Simulation summary

Calculations on Cd1 S3 Sn2 in P-3m1, No. 164 with DFT (PBE) yield a ρ_calc of 5.216 g cm⁻³, an average nearest-neighbour interatomic distance of 2.849 Å, a unit cell dimension a of 4.073 Å, a length of lattice vector c of 9.883 Å and an average distance from the Cd site to its 6 nearest neighbors of 2.788 Å.

With DFT (r2SCAN), we obtain for MgHgZn2Te4 in P-4m2 a ρ_calc of 5.706 g cm⁻³, an average nearest-neighbour interatomic distance of 2.702 Å, a unit cell dimension a of 4.453 Å, a length of lattice vector c of 12.71 Å and an average distance from the Hg site to its 4 nearest neighbors of 2.824 Å.

With DFT (PBEsol), we obtain for C1 N2 Ta3 in Imm2, No. 44 (ordered, space group Imm2, 33% unlike pairs) a ρ_calc of 14.87 g cm⁻³, an average nearest-neighbour interatomic distance of 2.219 Å, a unit cell dimension a of 2.959 Å, a lattice constant b of 5.723 Å and a length of lattice vector c of 15.38 Å.

Experimentally, Ag1 Na1 O1 (I4/mmm) has a = 9.52, c = 4.617 Å. With DFT (PBE), we obtain for Ag1 Na1 O1 in I4/mmm, No. 139 a ρ_calc of 4.551 g cm⁻³, an average nearest-neighbour interatomic distance of 2.176 Å, a unit cell dimension a of 9.557 Å, a length of lattice vector c of 4.693 Å and an average distance from the Na site to its 4 nearest neighbors of 2.380 Å.

With DFT (PBEsol), we obtain for Ta2GeSi3 in Amm2 a ρ_calc of 9.710 g cm⁻³, an average nearest-neighbour interatomic distance of 2.686 Å, a unit cell dimension a of 4.646 Å, a lattice constant b of 4.646 Å, a length of lattice vector c of 8.220 Å and an average distance from the Ta site to its 10 nearest neighbors of 2.706 Å.

Calculations on F6 Ni1 Zr1 in Fm-3m, No. 225 with DFT (PBE) yield a ρ_calc of 3.331 g cm⁻³, an average nearest-neighbour interatomic distance of 2.014 Å, a unit cell dimension a of 8.073 Å and an average distance from the Ni site to its 6 nearest neighbors of 2.012 Å.

Calculations on Sb1 Se4 V1 in P-6m2, No. 187 (collinear AFM, moments changing sign from one (10-10) plane to the next) with PBE+D3(BJ) yield a ρ_calc of 6.136 g cm⁻³ and an average nearest-neighbour interatomic distance of 2.646 Å.

With DFT (PBEsol), we obtain for ordered Mg₀.₅Cd₀.₅Te in P-4m2, No. 115 a ρ_calc of 4.815 g cm⁻³, an average nearest-neighbour interatomic distance of 2.793 Å, a unit cell dimension a of 4.583 Å, a length of lattice vector c of 6.437 Å and a smallest separation between any cadmium atom and another atom of 2.814 Å.

Calculations on Mg1 O6 Sn2 Zn1 in R3, No. 146 with DFT (LDA) yield a ρ_calc of 6.420 g cm⁻³, an average nearest-neighbour interatomic distance of 2.008 Å, a unit cell dimension a of 5.225 Å, a length of lattice vector c of 13.88 Å and an average distance from the Sn site to its 6 nearest neighbors of 2.062 Å.

With DFT (PBE), we obtain for Cu5 Hg1 in P3m1, No. 156 a ρ_calc of 10.18 g cm⁻³, an average nearest-neighbour interatomic distance of 2.573 Å, a unit cell dimension a of 2.769 Å, a length of lattice vector c of 25.45 Å and an average distance from the Cu site to its 12 nearest neighbors of 2.690 Å.

Calculations on Na2Te3 in Cmce with DFT (PBEsol) yield a ρ_calc of 4.706 g cm⁻³, an average nearest-neighbour interatomic distance of 3.083 Å, a unit cell dimension a of 8.208 Å, a lattice constant b of 10.46 Å, a length of lattice vector c of 7.050 Å and an average first-shell bond length around the Te site of 2.993 Å.

With DFT (r2SCAN), we obtain for In3Ga4N2As5 in R3m a ρ_calc of 5.653 g cm⁻³, an average nearest-neighbour interatomic distance of 2.300 Å, a unit cell dimension a of 3.921 Å, a length of lattice vector c of 67.92 Å and an average distance from the N site to its 4 nearest neighbors of 2.230 Å.

With DFT (PBEsol), we obtain for Hf1 O4 Sn1 in P2₁/m, No. 11 a ρ_calc of 8.754 g cm⁻³, an average nearest-neighbour interatomic distance of 2.053 Å, a unit cell dimension a of 5.877 Å, a lattice constant b of 3.446 Å, a length of lattice vector c of 7.228 Å and a lattice parameter β (conventional cell) of 110.6 deg.

With DFT (PBE), we obtain for Ti2Si in R-3m a ρ_calc of 3.915 g cm⁻³, an average nearest-neighbour interatomic distance of 2.476 Å, a unit cell dimension a of 3.581 Å, a length of lattice vector c of 14.19 Å and an average distance from the Si site to its 6 nearest neighbors of 2.476 Å.

With DFT (PBEsol), we obtain for ordered AlAs₀.₅Sb₀.₅ in R3m, No. 160 a ρ_calc of 3.994 g cm⁻³, an average nearest-neighbour interatomic distance of 2.518 Å, a unit cell dimension a of 4.188 Å, a length of lattice vector c of 20.58 Å and an average distance from the Al site to its 4 nearest neighbors of 2.569 Å.

Calculations on ordered Hf₀.₄Zr₀.₆N in I4/mmm, No. 139 with DFT (PBEsol) yield a ρ_calc of 10.01 g cm⁻³, an average nearest-neighbour interatomic distance of 2.250 Å, a unit cell dimension a of 3.203 Å, a length of lattice vector c of 22.66 Å and an average distance from the Zr site to its 6 nearest neighbors of 2.271 Å.

Experimentally, ScF3 (rhombohedral) has a density of 2.5 g/cm³. Calculations on ScF3 in Fm-3m with DFT (PBE) yield a ρ_calc of 4.421 g cm⁻³, an average nearest-neighbour interatomic distance of 2.317 Å, a unit cell dimension a of 5.350 Å and an average distance from the Sc site to its 8 nearest neighbors of 2.317 Å.

With DFT (PBEsol), we obtain for HfVO4 in P-4m2 a ρ_calc of 8.166 g cm⁻³, an average nearest-neighbour interatomic distance of 1.976 Å, a unit cell dimension a of 3.442 Å, a length of lattice vector c of 5.037 Å and an average distance from the V site to its 4 nearest neighbors of 1.945 Å.

With DFT (PBEsol), we obtain for La2VMoN4 in P-6m2 a ρ_calc of 8.259 g cm⁻³, an average nearest-neighbour interatomic distance of 2.211 Å, a unit cell dimension a of 3.064 Å, a length of lattice vector c of 11.89 Å and an average distance from the V site to its 6 nearest neighbors of 2.106 Å.

Calculations on Bi1 Nb1 O6 Sr2 in P4/mmm, No. 123 with DFT (PBEsol) yield a ρ_calc of 6.342 g cm⁻³, an average nearest-neighbour interatomic distance of 2.218 Å, a unit cell dimension a of 4.225 Å, a length of lattice vector c of 8.406 Å and an average distance from the Bi site to its 6 nearest neighbors of 2.173 Å.

Experimentally, AuSb2 (Fm-3m) has a = 6.656 Å (diffraction). Experimentally, AuSb2 (cubic, Pa-3) has a density of 9.98 g/cm³. Calculations on AuSb₂ (gold diantimonide) in Fm-3m, No. 225 with DFT (PBEsol) yield a ρ_calc of 9.422 g cm⁻³, an average nearest-neighbour interatomic distance of 2.932 Å, a unit cell dimension a of 6.772 Å and an average distance from the Sb site to its 4 nearest neighbors of 2.932 Å.

Calculations on H4 Pb1 in Cmcm, No. 63 with DFT (PBEsol) yield a ρ_calc of 6.102 g cm⁻³, an average nearest-neighbour interatomic distance of 1.129 Å, a unit cell dimension a of 3.914 Å, a lattice constant b of 11.93 Å, a length of lattice vector c of 4.926 Å and an average distance from the Pb site to its 3 nearest neighbors of 2.892 Å.

In experiments on unstrained CaF2 (Fm-3m), the density is 3.19 g/cm³ (298 K, Eu-activated). With DFT (PBEsol), we obtain for CaF2 in Fm-3m (-2.4% biaxial strain in the (001) plane) a ρ_calc of 3.374 g cm⁻³, an average nearest-neighbour interatomic distance of 2.320 Å, a shortest Ca–neighbor distance in the first coordination shell of 2.320 Å, a maximum distance from Ca to its first-shell neighbors of 2.320 Å and a strain perpendicular to the (001) plane of 1.442 %.

With PBE+D3(BJ), we obtain for F2 H2 Li1 Lu1 in R3m, No. 160 a ρ_calc of 5.322 g cm⁻³, an average nearest-neighbour interatomic distance of 2.155 Å, a unit cell dimension a of 3.691 Å, a length of lattice vector c of 17.60 Å and an average distance from the Lu site to its 8 nearest neighbors of 2.170 Å.

Calculations on Cd1 Ge2 O4 Zn1 in Cm, No. 8 with rev-vdW-DF2 yield a ρ_calc of 6.285 g cm⁻³, an average nearest-neighbour interatomic distance of 1.936 Å, a unit cell dimension a of 4.782 Å, a lattice constant b of 4.420 Å, a length of lattice vector c of 9.677 Å and a lattice parameter β (conventional cell) of 90.47 deg.

Experiment gives LaYO3 (Pnma) a = 6.086, b = 8.511, c = 5.89 Å (powder, diffraction, on the paper's own axes). With DFT (PBE), we obtain for orthorhombic LaYO3 in Pnma a ρ_calc of 5.922 g cm⁻³, an average nearest-neighbour interatomic distance of 2.286 Å, a unit cell dimension a of 6.104 Å, a lattice constant b of 8.588 Å, a length of lattice vector c of 5.901 Å and an average distance from the Y site to its 6 nearest neighbors of 2.277 Å.

Calculations on LiRhIn2 in Fm-3m with DFT (PBE) yield a ρ_calc of 8.142 g cm⁻³, an average nearest-neighbour interatomic distance of 2.822 Å, a unit cell dimension a of 6.518 Å and an average distance from the Rh site to its 8 nearest neighbors of 2.822 Å.

Calculations on Hg1 Mn1 S2 in P3m1, No. 156 with DFT (PBE) (remark: not the ground state) yield a ρ_calc of 5.437 g cm⁻³, an average nearest-neighbour interatomic distance of 2.458 Å, a unit cell dimension a of 4.109 Å, a length of lattice vector c of 6.676 Å and an average distance from the Mn site to its 4 nearest neighbors of 2.451 Å.

As measured, VS (hexagonal, P63/mmc) has a density of 4.89 g/cm³ (theoretical density). Calculations on VS in R-3m with DFT (PBE) yield a ρ_calc of 4.456 g cm⁻³, an average nearest-neighbour interatomic distance of 2.501 Å, a unit cell dimension a of 3.680 Å, a length of lattice vector c of 7.913 Å and an average distance from the S site to its 6 nearest neighbors of 2.501 Å.

With DFT (PBE), we obtain for Al1 Ga6 N7 in C2/m, No. 12 a ρ_calc of 6.755 g cm⁻³, an average nearest-neighbour interatomic distance of 2.099 Å, a unit cell dimension a of 9.488 Å, a lattice constant b of 4.239 Å, a length of lattice vector c of 6.709 Å and a lattice parameter β (conventional cell) of 98.12 deg.

As measured, Ag2S (Fm-3m) has a density of 6.68 g/cm³ (high-argentite, I, cubic, 873 K, X-ray density) and a = 6.269 Å (high argentite, cubic). Calculations on Ag₂S (silver(I) sulfide) in Fm-3m, No. 225 with DFT (PBEsol) yield a ρ_calc of 7.268 g cm⁻³, an average nearest-neighbour interatomic distance of 2.639 Å, a unit cell dimension a of 6.095 Å and an average distance from the S site to its 8 nearest neighbors of 2.639 Å.

Experimentally, La1 Mn1 Si1 (P4/nmm) has a = 4.181 Å. Calculations on La1 Mn1 Si1 in P4/nmm, No. 129 with DFT (PBEsol) yield a ρ_calc of 6.223 g cm⁻³, an average nearest-neighbour interatomic distance of 2.599 Å, a unit cell dimension a of 3.987 Å, a length of lattice vector c of 7.450 Å and an average distance from the La site to its 8 nearest neighbors of 3.078 Å.